Simulation summary

HfWPd2Si2 (Pmn21)
functional: SCAN+rVV10
atomic volume: 14.7 A^3/atom

Mo6C2AsP (Amm2)
functional: HSE06
atomic volume: 12.9 A^3/atom

V2In (I4/mmm)
functional: TM
atomic volume: 15.7 A^3/atom

Sr2Sb2O2Te3 (C2/m)
functional: HSE06
atomic volume: 27.5 A^3/atom

SrTiF6 (R-3m)
functional: r2SCAN
atomic volume: 12.9 A^3/atom

MnFe2Co3 (P4/mmm)
functional: MEAM (force field)
atomic volume: 11.6 A^3/atom

Ba2LuInO5 (Cm)
functional: HSE06
atomic volume: 17.5 A^3/atom

HfO2 (P42/nmc)
functional: PBEsol
atomic volume: 10.8 A^3/atom
experiment: HfO2 (P21/c): volume 11.53 Å³/atom (diffraction)

Cr2Fe5 (I4/mmm)
functional: r2SCAN
atomic volume: 11.5 A^3/atom

CrPS4 (chromium phosphorus tetrasulfide) (C2/m)
functional: rVV10
atomic volume: 20.5 A^3/atom
experiment: CrPS4 (C2): volume 20.16 Å³/atom (diffraction)

ErCrO3 (Pnma)
functional: MACE-MPA-0 (machine-learned potential)
atomic volume: 11.2 A^3/atom
experiment: volume 10.83 Å³/atom (diffraction)

Mg2La2Sb2N (I4/mmm)
functional: PBEsol
atomic volume: 23.4 A^3/atom

Cu4GaFe3S8 (C2)
functional: MACE-MPA-0 (machine-learned potential)
remark: not the ground state
atomic volume: 18.3 A^3/atom

InGa5TeSe3S2 (Cm)
functional: r2SCAN+D3(BJ)
atomic volume: 25.5 A^3/atom

Rb4Al3In3 (Imm2)
functional: r2SCAN
atomic volume: 35.4 A^3/atom

Ca2CuSb (I4/mmm)
functional: LDA
atomic volume: 23.5 A^3/atom